First-principles data

crystal & space group & system & functional & remark & result & measured \\
\hline
chalcopyrite ZnSiAs$_2$ & I-42d, No. 122 & - & PET-OMat-S (machine-learned potential) & - & C44 58.06 GPa; polycrystalline Poisson's ratio ν (Hill average) 0.228; polycrystalline longitudinal sound velocity 5.266 km s⁻¹; transverse sound velocity v$_t$ of the polycrystalline aggregate 3.125 km s⁻¹; θ$_D$ from the mean sound velocity 366.3 K & Debye temperature 347 K (calorimetric, specific heat) \\
HfNbC$_2$ (hafnium niobium carbide) & P-6m2, No. 187 & - & DFT (PBEsol) & - & cell volume per atom 12.0 Å³/atom & - \\
Ge$_2$SbBiTe$_5$ & P3m1, No. 156 & - & DFT-LDA & doubtful: it includes the strain energy of another functional's geometry & formation energy from the elements -0.11 eV atom⁻¹ & - \\
InAlN2 & P3m1 & - & SevenNet-0 (machine-learned potential) & - & Hill shear modulus 68.87 GPa; isotropic Young's modulus in the Voigt–Reuss–Hill (VRH) scheme 180.7 GPa; C11 258.7 GPa; C12 116.3 GPa; C13 98.03 GPa; C33 296.9 GPa & - \\
TaN (tantalum nitride) & I4$_1$md, No. 109 & - & GLLB-SC & - & reciprocal of the direction-averaged inverse hole effective mass 0.220 m_0 & - \\
ScTeCl & - & sheet, -1% uniaxial strain along a shortest lattice vector & r2SCAN meta-GGA & - & a 4.434 Å; avg. NN distance r$_{NN}$ 2.453 Å; thickness between the outermost atoms 5.932 Å; shortest Sc–neighbor distance in the first coordination shell 2.264 Å; first-shell Sc bond distance (max.) 2.264 Å; in-plane strain perpendicular to the loading direction 0.732 % & - \\
MgSiN$_2$ & R3m, No. 160 & +1.5% biaxial strain in the (0001) plane & PET-OMat-S+D3(BJ) (machine-learned potential) & without LO-TO splitting & highest-frequency Γ mode without LO–TO splitting 1025 1/cm & unstrained MgSiN2 (wurtzite-derived orthorhombic, Pna21): highest zone-centre phonon 1026 cm⁻¹ (powder, Raman) \\
Cs6Mn2O5 & P42/mnm & - & PBE+U & - & a 7.392 Å; c-axis lattice parameter 13.19 Å & - \\